(NH4)2Cd3(SO4)3(OH)2·2H2O (Cmc21): theory against experiment

### Volume
| source | value | notes |
|---|---|---|
| r2SCAN+rVV10 | 9.57 Å³/atom | calculated |
| measured | 9.87 Å³/atom | 296 K, diffraction |